Calculated properties

With r²SCAN, we obtain for Sr8Ti7GeO24 [#221] a formation enthalpy of -3.33 eV per atom.
With r²SCAN, we obtain for Li4Mg24Zn8Hf3O40 [#1] a formation enthalpy of -2.65 eV per atom.
With r²SCAN, we obtain for SrSi8As3 [#12] a formation enthalpy of -0.18 eV per atom.
Calculations on TiW4C5 [P63/mmc] with r²SCAN yield a formation enthalpy of -0.34 eV per atom.
Calculations on CePrF6 [P321] with r²SCAN yield a formation enthalpy of -4.43 eV per atom.
With r²SCAN, we obtain for RuO2 [#122] a formation enthalpy of -0.66 eV per atom. Experiment gives RuO2 (P42/mnm) a formation enthalpy of -305.1 kJ/mol (298 K, Kubaschewski thermochemical tables).
Calculations on YAlO3 [#62] with r²SCAN yield a formation enthalpy of -3.63 eV per atom. When it is measured, the formation enthalpy is -1813.4 kJ/mol (perovskite, 298 K).
With GGA-PBEsol, we obtain for AgZnSiO2(BO3) [#82] a formation enthalpy of -1.89 eV per atom.